DFT results

r²SCAN predicts that PtAlGe [F-43m] has a unit-cell parameter a of 5.927 Å, a theoretical density of 9.400 g/cm3, an average nearest-neighbor distance of 2.567 Å and an average distance between Al and its 4 nearest neighbours of 2.567 Å.

r²SCAN predicts that Mg3O4Zn [Cmmm, #65] (-2% (001) biaxial strain) has a unit-cell parameter a of 5.839 Å, a lattice constant b of 8.262 Å, a c-axis lattice parameter of 3.018 Å, a theoretical density of 4.614 g/cm3, an average nearest-neighbor distance of 2.060 Å and a smallest first-neighbour distance of oxygen of 2.043 Å.

r2SCAN+D3(BJ) predicts that Se2Te [C2, #5] (remark: doubtful: two programs disagree under rev-vdW-DF2) has a unit-cell parameter a of 7.640 Å.

r²SCAN gives AgAlO2 [Pna21] a unit-cell parameter a of 5.393 Å, a lattice constant b of 6.970 Å, a c-axis lattice parameter of 5.419 Å, a theoretical density of 5.441 g/cm3, an average nearest-neighbor distance of 1.904 Å and a smallest first-neighbour distance of oxygen of 1.755 Å. In the lab, it shows a = 5.431, b = 6.98, c = 5.375 Å (diffraction, on the paper's own axes).

r²SCAN predicts that AuPt2Ru [P4/mmm, #123] has a unit-cell parameter a of 2.772 Å, a c-axis lattice parameter of 8.015 Å, a theoretical density of 18.56 g/cm3 and an average nearest-neighbor distance of 2.708 Å.

HSE06 predicts that In2Al3GaAs4P2 [Cm] (at 2 GPa) has a unit-cell parameter a of 21.02 Å, a lattice constant b of 4.027 Å, a c-axis lattice parameter of 6.972 Å, a theoretical density of 4.425 g/cm3, an average nearest-neighbor distance of 2.445 Å and a smallest first-neighbour distance of phosphorus of 2.423 Å.

r²SCAN gives TiMo2VSi4 [Pmm2] a unit-cell parameter a of 3.078 Å, a lattice constant b of 7.834 Å, a c-axis lattice parameter of 4.681 Å, a theoretical density of 5.929 g/cm3 and an average nearest-neighbor distance of 2.556 Å.

PBEsol predicts that Si3C [Pmn21] has a unit-cell parameter a of 3.352 Å, a lattice constant b of 5.769 Å, a c-axis lattice parameter of 6.045 Å, a theoretical density of 2.735 g/cm3, an average nearest-neighbor distance of 1.920 Å and a smallest first-neighbour distance of silicon of 1.901 Å.

r²SCAN gives AlB [R3m, #160] a unit-cell parameter a of 2.997 Å, a c-axis lattice parameter of 17.12 Å, a theoretical density of 2.827 g/cm3 and an average nearest-neighbor distance of 1.956 Å.

r2SCAN+D3(BJ) predicts that Ta2CSeS [Cm] has a unit-cell parameter a of 5.697 Å, a lattice constant b of 3.292 Å, a c-axis lattice parameter of 8.785 Å, a theoretical density of 9.775 g/cm3, an average nearest-neighbor distance of 2.352 Å and an average distance between S and its 3 nearest neighbours of 2.482 Å.

HSE06 gives Ga2S2Se [I41md, #109] a unit-cell parameter a of 6.925 Å, a c-axis lattice parameter of 10.56 Å, a theoretical density of 3.705 g/cm3, an average nearest-neighbor distance of 2.306 Å and an average distance between S and its 3 nearest neighbours of 2.329 Å.

r²SCAN gives CaGa3La2 [P4/mmm, #123] (+2.4% [001] uniaxial strain) a unit-cell parameter a of 3.674 Å, a c-axis lattice parameter of 11.61 Å, a theoretical density of 5.583 g/cm3, an average nearest-neighbor distance of 3.219 Å, a smallest first-neighbour distance of calcium of 3.154 Å and a first-shell Ca bond distance (max.) of 3.154 Å.

r²SCAN gives Ir2MoTi3 [Cmmm, #65] (-1% (001) biaxial strain) a unit-cell parameter a of 4.355 Å, a lattice constant b of 13.02 Å, a c-axis lattice parameter of 3.139 Å, a theoretical density of 11.64 g/cm3, an average nearest-neighbor distance of 2.665 Å and a smallest first-neighbour distance of titanium of 2.646 Å.

r²SCAN predicts that AuLaSSrTe2 [Cmcm, #63] (-1.6% (001) biaxial strain) has a unit-cell parameter a of 4.344 Å, a lattice constant b of 14.42 Å, a c-axis lattice parameter of 11.03 Å, a theoretical density of 6.828 g/cm3, an average nearest-neighbor distance of 2.792 Å and a smallest first-neighbour distance of gold of 2.613 Å.

r²SCAN gives Ag4Te4Ti [I-42m, #121] (-1.5% (110) biaxial strain) a unit-cell parameter a of 6.455 Å, a c-axis lattice parameter of 12.52 Å, a theoretical density of 6.302 g/cm3, an average nearest-neighbor distance of 2.710 Å, a smallest first-neighbour distance of tellurium of 2.676 Å and a first-shell Te bond distance (max.) of 2.855 Å.

r²SCAN predicts that LaCoAl5 [P4/mmm] (at 3 GPa) has a unit-cell parameter a of 4.234 Å, a c-axis lattice parameter of 6.980 Å, a theoretical density of 4.417 g/cm3, an average nearest-neighbor distance of 2.620 Å, a smallest first-neighbour distance of cobalt of 2.470 Å and a first-shell Co bond distance (max.) of 2.470 Å.

r²SCAN gives GeSi3Ti2W2 [Pm, #6] a unit-cell parameter a of 5.171 Å, a lattice constant b of 2.981 Å, a c-axis lattice parameter of 7.821 Å, a theoretical density of 8.544 g/cm3, an average nearest-neighbor distance of 2.567 Å and a conventional-cell β of 90.01 deg.

r²SCAN gives NNbTi [P4/nmm, #129] a unit-cell parameter a of 2.949 Å, a c-axis lattice parameter of 8.803 Å, a theoretical density of 6.713 g/cm3, an average nearest-neighbor distance of 2.109 Å and an average nearest-neighbor distance for niobium atoms of 2.152 Å.

r2SCAN+D3(BJ) predicts that dehydroxylated pyrophyllite (Al2O11Si4) [P-1, #2] has a unit-cell parameter a of 5.180 Å, a lattice constant b of 5.186 Å, a c-axis lattice parameter of 9.388 Å, a theoretical density of 2.614 g/cm3, an average nearest-neighbor distance of 1.628 Å and a smallest first-neighbour distance of oxygen of 1.608 Å. In experiments on it, a = 5.191 Å (powder X-ray diffraction, on the paper's own axes).

r²SCAN predicts that chalcopyrite magnesium germanium phosphide has a unit-cell parameter a of 5.757 Å, a c-axis lattice parameter of 10.62 Å, a theoretical density of 3.000 g/cm3, an average nearest-neighbor distance of 2.382 Å and an average distance between Mg and its 4 nearest neighbours of 2.536 Å. Experimentally, MgGeP2 (sphalerite, F-43m) has a density of 2.92 g/cm³ (298 K, X-ray).

r²SCAN gives Al2BaPt [R3m, #160] a unit-cell parameter a of 4.396 Å, a c-axis lattice parameter of 18.29 Å, a theoretical density of 6.289 g/cm3 and an average nearest-neighbor distance of 2.755 Å.

r²SCAN gives CdO3Sr2 [Immm, #71] a unit-cell parameter a of 3.536 Å, a lattice constant b of 5.059 Å, a c-axis lattice parameter of 10.51 Å, a theoretical density of 5.928 g/cm3 and an average nearest-neighbor distance of 2.443 Å.

r²SCAN gives Hf5Mo [Cmmm] a unit-cell parameter a of 4.918 Å, a lattice constant b of 15.28 Å, a c-axis lattice parameter of 3.368 Å, a theoretical density of 12.97 g/cm3, an average nearest-neighbor distance of 2.870 Å and an average distance between Hf and its 12 nearest neighbours of 3.152 Å.

HSE06 gives Ag2CdGeS4 [I-4, #82] (+2.25% (001) biaxial strain) a unit-cell parameter a of 5.950 Å, a c-axis lattice parameter of 10.66 Å, a theoretical density of 4.653 g/cm3, an average nearest-neighbor distance of 2.367 Å, a smallest first-neighbour distance of silver of 2.565 Å and a first-shell Ag bond distance (max.) of 2.650 Å. Measurements on unstrained Ag2CdGeS4 (orthorhombic, Pmn2_1, Pmn21) find a density of 4.8334 g/cm³ (X-ray density).